germanium nitride (Ge3N4) in I-43d by SevenNet-0 (machine-learned potential) → ΔE (vs. P63/m phase) 52.25 meV per atom
Al6P5As in Cm by DFT (r2SCAN) → average distance from the Al site to its 4 nearest neighbors 2.384 Å
zinc-blende GaP in F-43m, -1% uniaxial strain along [110] by PW91 → hole eff. mass (directional harmonic avg.) 0.230 m_0; vs experimental value: unstrained GaP (F-43m): hole mass 0.5 m_e (298 K)
Co3Ni3Cd2N2 in Pmmm, +1.5% uniaxial strain along [100] by DFT (PBEsol) → cell length a 3.787 Å, lattice constant b 3.775 Å, c lattice constant 7.665 Å, density ρ 9.179 g/cm3, average nearest-neighbor distance 2.052 Å, shortest N–neighbor distance in the first coordination shell 1.888 Å
CaF2-type cobalt disilicide, +1% uniaxial strain along [111] by DFT (r2SCAN) (remark: without LO-TO splitting) → highest-frequency Γ mode without LO–TO splitting 347 cm-1
zincblende indium phosphide in F-43m, +2.4% uniaxial strain along [001] by PBE0 → calculated Eg (direct) 1.895 eV; vs experimental value: unstrained InP (F-43m): band gap 1.35 eV (300 K)
alpha-cristobalite silica in P4_12_12, +2.4% uniaxial strain along [100] by DFT (r2SCAN) → hole eff. mass (directional harmonic avg.) 1.781 m_0, strain energy per atom 0.920 meV per atom, longitudinal stress in uniaxial tension (+) or compression (−) 1.285 GPa
scandium tantalate (ScTaO4) in P-4m2 by GW (G0W0 from PBE) → calculated Eg (direct) 4.214 eV
Mg14AgSb in P-6m2, +1% uniaxial strain along [0001] by DFT (r2SCAN) → cell length a 6.261 Å, c lattice constant 10.32 Å, density ρ 2.700 g/cm3, average nearest-neighbor distance 3.106 Å, shortest Ag–neighbor distance in the first coordination shell 3.090 Å, maximum first-shell bond length around silver 3.130 Å
ordered W0.25Mo0.75 in C2/m by DFT (PBEsol) → atomic volume 15.4 Å3/atom
zinc oxide (ZnO) in F-43m, +2% biaxial strain in the (111) plane by Tersoff (force field) (remark: without LO-TO splitting) → highest-frequency Γ mode without LO–TO splitting 642 cm-1; vs experimental value: unstrained ZnO (P63mc): highest zone-centre phonon 551.7 cm⁻¹ (single crystal, 10 K, inelastic neutron scattering)
face-centered cubic palladium by DFT (PBEsol) → C44 78.19 GPa, Poisson's ratio from the Hill-averaged bulk and shear moduli 0.381, longitudinal sound velocity vl (polycrystalline) 4.799 km/s, transverse sound velocity vt of the polycrystalline aggregate 2.103 km/s, Debye temperature from elastic constants 289.3 K; vs experimental value: C44 71.37 GPa (single crystal, 293 K, ultrasonic), Poisson's ratio 0.39 (296 K, annealed), longitudinal speed of sound 4540 m/s (fcc, 293 K), transverse speed of sound 1.9 km/s (fcc), Debye temperature 271 K (compiled low-temperature limit)
BaSnN2C2S2Cl2 in Pm by SevenNet-l3i5 (machine-learned potential) → atomic volume 23.7 Å3/atom
InGaSeTe in P-6m2, +1.2% uniaxial strain along [11-20] by PBE+D3(BJ) (remark: without LO-TO splitting) → highest-frequency Γ mode without LO–TO splitting 275 cm-1
Ta5NbN6 in P-62m by DFT (r2SCAN) → atomic volume 11.4 Å3/atom
ZrGe2N4 in R3m by DFT (PBEsol) → electron effective mass 0.15 m_0
cubic cadmium telluride, -1.2% uniaxial strain along [110] by GLLB-SC → electron effective mass 0.08 m_0; vs experimental value: unstrained CdTe (zincblende, F-43m): electron mass 0.1 m_e (300 K)
NdNiPdAl3 in P6_3/mmc, -1% biaxial strain in the (0001) plane by DFT (PBEsol) → highest spin moment of any atom 3.002 Bohr magnetons, average of the two in-plane principal stresses (tension taken as positive) -2.081 GPa
ordered Ga0.2Al0.8P in R3m by DFT (r2SCAN) → hole eff. mass (directional harmonic avg.) 0.341 m_0
bismuth chloride (BiCl3), two-dimensional crystal, +1.6% uniaxial strain in its plane, at right angles to a shortest lattice vector, other dimensions held by DFT (PBE) → E_vac − E_CBM 4.48 eV
cubic cesium tin bromide in Pm-3m, +1% uniaxial strain along [110] by PET-OMat-S (machine-learned potential) → atomic volume 41.2 Å3/atom
NiFe in P4/nmm, -1% biaxial strain in the (110) plane by DFT (PBE) → cell length a 2.503 Å, c lattice constant 7.200 Å, density ρ 8.435 g/cm3, average nearest-neighbor distance 2.484 Å, maximum first-shell bond length around iron 2.609 Å, out-of-plane strain ε⊥ for the (110) orientation 1.559 %; vs experimental value: unstrained NiFe (tetrataenite, P4/mmm): density 8.275 g/cm³ (calculated from cell)
B2 AuMg in Pm-3m by DFT (PBEsol) → atomic volume 17.2 Å3/atom; vs experimental value: volume 17.48 Å³/atom (diffraction)
chromium sulfide bromide (CrSBr) in Pmmn by rev-vdW-DF2 → atomic volume 22.0 Å3/atom
Hf2SnSiO8 in I-4m2, +1% biaxial strain in the (100) plane by DFT (PBE) → atomic volume 12.3 Å3/atom
BaSrNbTiO6 in Pmmm by DFT-LDA → N(E) within ~0.2 eV of EF 0.217 states/eV per atom
CdHg4Se5 in R3m by DFT (PBE) → E_f -0.31 eV per atom
calcite-type zinc carbonate, at 15 GPa by DFT (PBE) → electron effective mass 0.73 m_0
BaSrGe2O6 in P4/mmm by DFT (PBEsol) → density ρ 6.713 g/cm3, average nearest-neighbor distance 2.078 Å, cell length a 3.865 Å, c lattice constant 7.720 Å, average distance from the Ge site to its 6 nearest neighbors 1.932 Å
La2PbSnO6 in R-3 by DFT (PBEsol) (remark: without LO-TO splitting) → highest-frequency Γ mode without LO–TO splitting 589 cm-1
4H-Ge in P63/mmc, -1.5% biaxial strain in the (0001) plane by DFT (PBE) → cell length a 4.012 Å, c lattice constant 13.42 Å, density ρ 5.158 g/cm3, average nearest-neighbor distance 2.470 Å, shortest Ge–neighbor distance in the first coordination shell 2.470 Å, maximum first-shell bond length around germanium 2.508 Å; vs experimental value: unstrained Ge (4-layer polytype, P63/mmc): a = 3.99, c = 13.107 Å (powder X-ray diffraction refinement); unstrained Ge (α, Fd-3m): density 5.32 g/cm³
Al2ScN3 in P3m1, on the lattice of Al2GaN3 by AM05 → calculated Eg (direct) 2.834 eV